Simulation summary

MoNi4(001) surface [I4/m, no. 87], 3.5-Å-thick slab
functional: DFT-PBEsol
electronic density of states near the Fermi level (within about 0.2 eV): 1.336 states/eV per atom

Mg2SiGeO6 [R3, no. 146]
functional: SevenNet-0 (machine-learned potential)
formation enthalpy: -2.44 eV per atom

indium antimonide [P3m1, no. 156], Ga-on-In substitution (Ga_In), substituted fraction x = 1/18
functional: DFT-PBE
a: 4.667 Å
c-axis length: 7.688 Å
⟨d⟩ from the doped site to its 4 NNs: 2.735 Å
volume change per atom: -0.922 %

1T-TiTe2 [P-3m1], sheet, 3 layers
functional: rev-vdW-DF2
work function φ: 5.07 eV
measured: TiTe2 (1T-CdI2 type, P-3m1): work function 5.5 eV ((001) face, very-low-energy electron diffraction)

Si6GeC5 [P31m, no. 157], neutral vacant Si site (Vac_Si) (site 1 of 3), supercell size: 36 atoms, reference: pure elements
functional: DFT-PBE
E_f: 2.58 eV

WS2 [Pmn21], sheet, 1 layer
functional: PBE+D3(BJ)
electronic density of states near the Fermi level (within about 0.2 eV): 0.215 states/eV per atom

ScCd3 [P63/mmc, no. 194], Lu-on-Sc substitution (Lu_Sc), substituted fraction x = 1/6
functional: MACE-MPA-0 (machine-learned potential)
substitutional energy: -0.03 eV

GaAlO3(100) surface [Pmn21, no. 31], 6.1-Å-thick slab
functional: MACE-MPA-0 (machine-learned potential)
remark: doubtful: the cells may differ in a second way, such as a distortion that only some of them made, so their differences needn't come from the stated change
E_surf: 0.86 J m⁻²

HfTiNbN3(010) surface [Imm2, no. 44], 4.4-Å-thick slab
functional: DFT-PBEsol
work function φ: 2.89 eV

BiSb3SeTe5 [Cm, no. 8], neutral vacant Te site (Vac_Te) (site 4 of 5), 30-atom simulation cell
functional: r²SCAN0
computed width of the largest electronic gap close to EF: 0.946 eV
computed HOMO-LUMO gap: 0.946 eV

TiMo3N4 [P-6m2, no. 187], neutral vacant Ti site (Vac_Ti), 32-atom simulation cell
functional: PW91
electronic density of states near the Fermi level (within about 0.4 eV): 0.413 states/eV per atom

LiVO2 [R-3m], (11-20) surface, 4.1 Å film
functional: DFT-PBEsol
work function φ: 3.10 eV

NbMnB2(010) surface [Amm2, no. 38], 4.8-Å-thick slab
functional: DFT-PBE
work function φ: 4.23 eV

platinum diselenide, 2D sheet
functional: DFT-PBE
IP: 5.72 eV

CoFe, slab model of the (110) surface, approx. thickness 12 Å, Ti instead of the outermost Fe
functional: DFT-PBEsol
work function φ: 4.40 eV

TiSnSSe3 [Pm, no. 6], 2D sheet, layer count 2
functional: DFT (LDA)
electronic density of states near the Fermi level (within about 0.2 eV): 0.219 states/eV per atom

CdZnSSe [Pmm2, no. 25], +0.75% biaxial strain in the (100) plane, {100} in the parent tetragonal cell
functional: DFT-PBEsol
a: 3.968 Å
cell length b: 4.085 Å
c-axis length: 5.830 Å

yttrium niobate(001) surface [P2/c, no. 13], 10.5-Å-thick slab
functional: HSE06@PBE
IP: 8.40 eV

TaNb3Ru4, (010) film, about 12 Å thick (on the ordered crystal's own axes)
functional: WC
electronic density of states near the Fermi level (within about 0.2 eV): 0.870 states/eV per atom

Co2InSb [C2/m, no. 12]
functional: DFT-PBEsol
remark: doubtful
formation enthalpy: -0.04 eV per atom

Ga2AsBi [R3m], Sb substituting for As, 1 in 13
functional: DFT-r2SCAN
remark: doubtful: it includes the strain energy of another functional's geometry
substitutional energy: 0.19 eV

SiGe [I-4m2, no. 119], -0.8% biaxial strain in the (001) plane
functional: DFT-PBE
computed width of the largest electronic gap close to EF: 0.341 eV
computed HOMO-LUMO gap: 0.341 eV
measured: Si0.5Ge0.5 (alloy, amorphous): optical gap 1.45 eV (film, hydrogenated a-Si,Ge:H, about 50 at.% Ge, glow discharge, Tauc plot)

PbSnO2 [Imma], Al substituting for Sn, 25% Al
functional: rev-vdW-DF2
a: 5.467 Å
cell length b: 5.551 Å
c-axis length: 9.862 Å
⟨d⟩ from the doped site to its 4 NNs: 1.854 Å
volume change per atom: -3.075 %

TiVGe2Si2 [C2, no. 5]
functional: DFT (LDA)
electronic density of states near the Fermi level (within about 0.2 eV): 0.360 states/eV per atom